* PdPt3Si4 (space group P-1): HISS+SOC calculated electronic band gap 0.00 eV
* MgY2 (space group I4/mmm), +2.25% biaxial strain in the (100) plane: hybrid DFT (HSE06) calculated electronic band gap 0.00 eV
* Br3V (space group C2/m), spins alternating (100) planes: DFT-LDA D(E) averaged from about 0.4 eV below to about 0.4 eV above E_F 0.960 states/eV per atom, largest local magnetic moment (spin contribution) 1.786 μB
* C19H14F6N2 (space group P-1), at 1.5 GPa: HSE06+D3 calculated lowest direct band-gap energy E_dir 2.595 eV
* CoNiV2P4 (space group P-3m1): SevenNet-l3i5 (machine-learned potential) ΔE_f -0.62 eV/atom
* PSiZr3 (space group Cmcm): PET-OMat-S (machine-learned potential) ΔE_f -0.96 eV/atom
* FeGa5U (space group I4/mmm): DFT (PBEsol) (remark: doubtful: the cells may differ in a second way, such as a distortion that only some of them made, so their differences needn't come from the stated change) spin polarization around the Fermi energy -2.43 %
* BaGe2 (space group P6/mmm): DFT (PBEsol) second-order elastic constant C33 69.49 GPa, second-order elastic constant C44 34.36 GPa, ν_H 0.348
* K2NiF4-type La2NiO4: DFT (PBEsol) magnetization M 0.07 μB/atom
* C22F14 (space group P21/c), -3% biaxial strain in the (010) plane: DFT-LDA electron effective mass 3.02 mₑ
* Co4NbTa (space group P-3m1), P-3m1 order with 38% unlike pairs: DFT (r2SCAN) volume per atom 12.9 Å^3/atom
* C4CrSiTi2 (space group P3m1): MACE-MPA-0 (machine-learned potential) lowest q = 0 optical phonon frequency ν_opt (minus sign if imaginary) 50.40 1/cm
* C4Hf2TaW (space group C2/m): DFT-LDA (remark: doubtful: it includes the strain energy of another functional's geometry) ΔE_f -0.70 eV/atom
* Cs2Cu2HfSe4 (space group P2), C222 order with 50% unlike pairs: DFT (PBEsol) (remark: doubtful: it relaxed to a cell whose proportions differ from the given one's by over 8%) E − E(C222 order, 100% unlike pairs) 47.27 meV/atom
* AuO (space group P21/c): DFT (r2SCAN) volume per atom 14.8 Å^3/atom
* Hg2Mg2S3Se (space group Cmm2), on the lattice of Mg2Cd2S3Se: hybrid DFT (HSE06) calculated electronic band gap 1.88 eV
* Sr4Li4AsPBi2 (space group P-6m2): PET-MAD-S 1.6 (machine-learned potential) bulk modulus B 36 GPa
* O4SiSr2 (space group I4/mmm): BEEF-vdW θ_D from the mean sound velocity 552.1 K
* Se5Ta (space group Cmcm), +0.5% biaxial strain in the (100) plane: HSE06+D3(BJ) calculated electronic band gap 0.00 eV
* PdTi (space group Pm-3m), at 16 GPa: MS2 volume per atom 14.4 Å^3/atom; vs experimental value: PdTi (Pm-3m) at ambient pressure: volume = 16.08 Å³/atom (diffraction)
* W5Se6Te4 (space group P-3m1), on the lattice of Pt5Se6Te4: rVV10 bulk modulus B 43 GPa
* Te8W5 (space group C2/m), on the lattice of Cr5Te8: AM05 D(E) averaged from about 0.4 eV below to about 0.4 eV above E_F 0.641 states/eV per atom
* Ru2NiAl (space group Fm-3m), -0.5% biaxial strain in the (001) plane: DFT (r2SCAN) volume per atom 12.7 Å^3/atom
* F6GaTl (space group R-3), -1.5% biaxial strain in the (0001) plane: DFT (PBEsol) volume per atom 13.4 Å^3/atom
* hcp Ar (space group P63/mmc), at 2 GPa: HSE06+D3 calculated lowest direct band-gap energy E_dir 10.60 eV, hole eff. mass (directional harmonic avg.) 2.145 mₑ; vs experimental value: Ar (solid, Fm-3m) at ambient pressure: band gap = 14.17 eV (Wannier exciton series limit, exciton absorption spectra)
* Co6MoPt (space group P4/mmm): PET-OMat-S (machine-learned potential) second-order elastic constant C44 155.0 GPa, ν_H 0.230, longitudinal sound velocity v_l (polycrystalline) 5.207 km/s, S-wave velocity of the polycrystalline material 3.083 km/s, θ_D from the mean sound velocity 446.8 K
* AlBN4Y2 (space group P-6m2): hybrid DFT (HSE06) D(E) averaged from about 0.2 eV below to about 0.2 eV above E_F 0.379 states/eV per atom
* TiPtSe2Te2 (space group P3m1): rev-vdW-DF2 volume per atom 24.1 Å^3/atom
* TaWMo2C4 (space group P3m1): MACE-MPA-0 (machine-learned potential) (remark: without LO-TO splitting) highest phonon wavenumber at q = 0 (without LO–TO splitting) 597 1/cm
* CdCsFeH6Rb (space group P3m1), on the lattice of CsRbMgFeH6: optB88-vdW electron effective mass 1.70 mₑ
* Pd2CuSn (space group Fm-3m): SevenNet-0 (machine-learned potential) (remark: without LO-TO splitting) highest phonon wavenumber at q = 0 (without LO–TO splitting) 133 1/cm
* PtAg (space group R-3m), at 2.5 GPa: DFT (r2SCAN) volume per atom 15.8 Å^3/atom